## tetragonal Cu2 Hg1 Pb1 S4 (space group I-42m)
r2SCAN+SOC results
volume per atom: 22.1 Å³/atom

## tetragonal Ag4 Sc1 (space group I4/m)
DFT-PBEsol results
volume per atom: 17.2 Å³/atom
observed: volume 17.58 Å³/atom (diffraction)

## trigonal F6 Nb1 Zn1 (space group P312), ε_biax = +0.8% in the (0001) plane
PET-OMAD-S (machine-learned potential) results
volume per atom: 13.1 Å³/atom

## cubic In1 Rh2 Ti1 (space group Fm-3m)
r2SCAN+SOC results
volume per atom: 15.5 Å³/atom

## Mg2GaSi (space group Amm2)
r2SCAN+SOC results
volume per atom: 19.2 Å³/atom

## monoclinic I1 La1 N2 Th1 (space group P21/m)
r2SCAN+SOC results
volume per atom: 26.1 Å³/atom

## tetragonal Mg3 S4 Sn1 (space group P4/mmm)
PET-OMAD-S (machine-learned potential) results
volume per atom: 19.2 Å³/atom

## trigonal As2 In3 N1 (space group P3m1)
DFT-PBEsol results
volume per atom: 23.6 Å³/atom

## AcZn2VN4 (space group I-42m), -2% uniaxial strain along [001]
DFT-PBEsol results
volume per atom: 12.8 Å³/atom

## rhombohedral Al1 In1 Sb4 Ti2 (space group R3m)
SevenNet-0 (machine-learned potential) results
volume per atom: 29.1 Å³/atom

## orthorhombic Al2 Cu1 (space group Cmmm)
HSE12s results
volume per atom: 14.8 Å³/atom
observed: Al2 Cu1 (I4/mcm): volume 14.96 Å³/atom (diffraction)

## trigonal Ag1 In3 La2 (space group P3m1), pressure: 6 GPa
WC results
volume per atom: 24.4 Å³/atom

## tetragonal Si4 W3 (space group I4/mmm)
DFT-r2SCAN results
volume per atom: 13.7 Å³/atom

## trigonal I1 Sb1 Te1 (space group P3m1)
rVV10 results
volume per atom: 37.3 Å³/atom
observed: I1 Sb1 Te1 (C2/m): volume 34.63 Å³/atom (diffraction)

## RuGa2 (space group Fddd)
DFT-PBEsol results
volume per atom: 13.9 Å³/atom

## tetragonal ordered Mg0.5Cd0.5S (space group P4/mmm)
rev-vdW-DF2 results
volume per atom: 19.2 Å³/atom

## rhombohedral Cu5 Ni1 Sb3 Sn3 (space group R3)
DFT-PBEsol results
volume per atom: 18.3 Å³/atom

## trigonal C5 Mo1 Si3 Ti1 (space group P3m1)
PET-OMat-S (machine-learned potential) results
volume per atom: 11.5 Å³/atom

## elpasolite Cs2LiLuCl6
PET-OMat-S+D3(BJ) (machine-learned potential) results
volume per atom: 27.7 Å³/atom

## CaCuPtSi2 (space group I-4m2), -1.2% biaxial strain in the (001) plane
DFT-r2SCAN results
volume per atom: 16.5 Å³/atom

## hexagonal Nb1 Ru3 (space group P63/mmc)
HISS results
volume per atom: 14.1 Å³/atom

## tetragonal C1 Si7 (space group P-4m2), pressure: 10 GPa
rMS-RPBEl results
volume per atom: 16.3 Å³/atom

## HfTaW4 (space group Cmmm)
DFT-PBEsol results
volume per atom: 16.6 Å³/atom

## trigonal K2 O6 Rb2 S1 Se1 (space group P3m1)
SevenNet-0 (machine-learned potential) results
volume per atom: 21.2 Å³/atom